compound & space group & system & theory & remark & magnetization M [μB per atom] & observed \\
\hline
Ag₂NiCo₂Rh & No. 1 & - & r2SCAN meta-GGA & - & 0.92 & - \\
TaNb2Co9 & R-3m & (0001) surface, 6.2 Å film & DFT (PBEsol) & - & 0.57 & - \\
ordered MnSi₀.₅Ge₀.₅ & No. 4 & - & DFT (PBEsol) & - & 0.49 & MnSi0.5Ge0.5 (alloy, B20 cubic chiral, P213): saturation moment per atom 0.5 μB (high-field magnetization) \\
NiPt₂Co(110) surface & No. 25 & 8.6 Å film & rev-vdW-DF2 & - & 0.85 & - \\
MnCO₃ (manganese carbonate) & No. 13 & (010) slab, 14.3 Å film & vdW-DF-C09 & not the ground state & 1.00 & - \\
Fe₄P₂O₁₁ & No. 2 & - & r2SCAN meta-GGA & not the ground state & 1.18 & - \\
ZnMnF₄(010) surface & No. 14 & 9.6 Å film & HSEsol & not the ground state & 0.83 & - \\
IrY₃O₇ & No. 63 & - & r2SCAN meta-GGA & - & 0.18 & - \\
VRb₂F₂Br₄(101) surface & No. 139 & 11.6 Å film & DFT (PBEsol) & - & 0.11 & - \\
GaFe₁₂Ge₃ & No. 44 & - & DFT (PBEsol) & - & 1.55 & - \\
Ni₂Pt & - & (010) surface slab, about 11 Å thick, with Co for the outermost Ni & DFT-LDA & - & 0.77 & - \\
Ir8Rh2Co & C2/m & - & r2SCAN+rVV10 & - & 0.19 & - \\
CuCo₄(100) surface & No. 87 & 8.2 Å film & DFT (PBEsol) & - & 1.37 & - \\
FeCr₄(100) surface & No. 12 & 11.5 Å film & TM & - & 0.56 & - \\
CuPd₃Fe(001) surface & No. 63 & 7.7 Å film & DFT-LDA & - & 0.81 & - \\
Pt₂MnZr & - & (100) surface slab, about 8 Å thick, with Ti for the outermost Mn & DFT (PBEsol) & doubtful & 0.27 & - \\
Cr₂MnAg₂S₆(010) surface & No. 12 & 10.2 Å film & r2SCAN meta-GGA & - & 0.82 & - \\
full-Heusler Co₂TiSi & - & - & DFT (PBEsol) & - & 0.49 & saturation moment per atom 0.49 μB (L2_1 Heusler, 5 K, SQUID magnetometry) \\
FePtMn2Ni4 & Amm2 & - & DFT (PBEsol) & - & 1.51 & - \\
Al₄MoTi(001) surface & No. 74 & 12.1 Å film & r2SCAN meta-GGA & - & 0.00 & - \\
FePdOTe & No. 129 & - & HSE06 hybrid DFT & - & 1.06 & - \\
Ni₂PtFeMn₂(110) surface & No. 99 & 3.8 Å film & r2SCAN meta-GGA & - & 2.27 & - \\
CoO (cobalt(II) oxide) & No. 186 & (11-20) slab, 8.6 Å film & HSE06 hybrid DFT & not the ground state & 1.17 & - \\
FeSrO₂Cl(010) surface & No. 12 & 7.8 Å film & DFT (PBEsol) & not the ground state & 0.80 & - \\